According to DFT-PBEsol, Zn₂TiSiO₆ (space group No. 146) has a calculated E_g of 2.6 eV. At the HSE06@PBE level, Al₄Te₂SeS (space group No. 156) (+1% uniaxial strain along [1-100]) shows a calculated E_g of 1.5 eV. According to DFT-PBEsol, In4AlAs5 (space group Cm) (+3% uniaxial strain along [010]) (remark: doubtful: the gap is so narrow that the bands may be crossed or inverted) has a calculated E_g of 0.0 eV. According to PBEsol+SOC, Ga₃NPAs (space group No. 156) has a calculated E_g of 0.0 eV. At the HSE06@PBE level, a two-dimensional structure of SiP (+1% biaxial strain in its plane) shows a calculated E_g of 2.5 eV. According to WC, ZrSi2N4 (space group P21/m) has a calculated E_g of 1.9 eV. At the PBE0 level, ScTaO₄ (space group No. 65) (-3.6% biaxial strain in the (001) plane, other dimensions held) shows a calculated E_g of 5.0 eV. At the PBE0@PBE level, M'-LuTaO4 (space group P2/c) shows a calculated E_g of 6.8 eV. According to DFT-PBE, Sc₂CuSiN₄ (space group No. 187) has a calculated E_g of 0.0 eV. According to optB88-vdW, CrP (space group No. 194) (on the lattice of CrAs) has a calculated E_g of 0.0 eV. According to HSE06@PBE, SnSiSe4 (space group C2) (+1% biaxial strain in the (001) plane, other dimensions held) has a calculated E_g of 1.8 eV. According to PW91, wurtzite ZnSe has a calculated E_g of 1.3 eV. As measured, it has a band gap of 2.83 eV (wurtzite, 300 K, direct). According to PBE0@PBE, AlTaO₄ (space group No. 36) has a calculated E_g of 5.8 eV. According to WC, Cu6TaVSe8 (space group P-4m2) (+2% biaxial strain in the (001) plane) has a calculated E_g of 0.9 eV. According to revPBE, ZnS (space group P63mc) (started as P63mc (form 1)) has a calculated E_g of 2.1 eV. Measurements on ZnS (sphalerite, F-43m) find a band gap of 3.8 eV (p-type). At the DFT-PBEsol level, Si₂GeO₆ (space group No. 21) (+1.6% uniaxial strain along [100]) shows a calculated E_g of 4.4 eV. At the DFT-PBE level, MnZnS₂ (space group No. 8) (+1.5% biaxial strain in the (001) plane) shows a calculated E_g of 1.5 eV. At the DFT-PBEsol level, 2H-CuGaO₂ (space group No. 194) shows a calculated E_g of 1.0 eV. As measured, CuGaO2 (phase not stated) has an optical gap of 3.6 eV (direct absorption edge, at F and L points). At the hybrid DFT (HSE06) level, ZrSiO₄ (space group No. 65) shows a calculated E_g of 2.8 eV. When ZrSiO4 (body-centred tetragonal, I41/amd) is measured, the band gap is 6.5 eV (approximate experimental value). According to DFT (LDA), AlBN₂ (space group No. 156) has a calculated E_g of 3.6 eV. According to HSEsol, Mg₂CrSeO₈ (space group No. 38) (on the lattice of Mg2CrMoO8) has a calculated E_g of 3.8 eV. At the HSE06@PBE level, Rb₂PbCdCl₆ (space group No. 123) (on the lattice of Cs2PbCdCl6) shows a calculated E_g of 1.8 eV. According to PBE0@PBE, Zn₂Cl₃Br (space group No. 156) has a calculated E_g of 5.2 eV. According to DFT (r2SCAN), ScInN₂ (space group No. 166) has a calculated E_g of 2.3 eV. According to HSEsol, Ag2In2SeTe3 (space group Amm2) has a calculated E_g of 0.0 eV. At the GW (G0W0 from PBE) level, fluorite-type HgF₂ shows a calculated E_g of 2.6 eV. According to GLLB-SC, Ba₃SrTa₂O₉ (space group No. 164) (-4.5% biaxial strain in the (0001) plane) has a calculated E_g of 6.1 eV. According to DFT-PBEsol, PbSrTi₂O₆ (space group No. 99) (-1.5% uniaxial strain along [110]) has a calculated E_g of 1.8 eV. In experiments on Pb0.5Sr0.5TiO3 (alloy), the optical gap is 3.55 eV (film). At the HSE06@PBE level, KNCO (space group No. 160) shows a calculated E_g of 5.8 eV. At the hybrid DFT (HSE06) level, wurtzite InAs shows a calculated E_g of 0.2 eV. In the lab, InAs (wurtzite, P63mc) shows a band gap of 0.48 eV (nanostructure, 10 K, polarized photocurrent spectroscopy). At the PBEsol+D3(BJ) level, SrPbBr4 (space group P4/nmm) shows a calculated E_g of 2.5 eV. According to GW (G0W0 from PBEsol), Ca₂ZnN₂ (space group No. 139) (+2.4% uniaxial strain along [110]) has a calculated E_g of 1.7 eV. When unstrained Ca2ZnN2 (crystalline Ca2ZnN2, I4/mmm) is measured, the band gap is 1.6 eV (powder).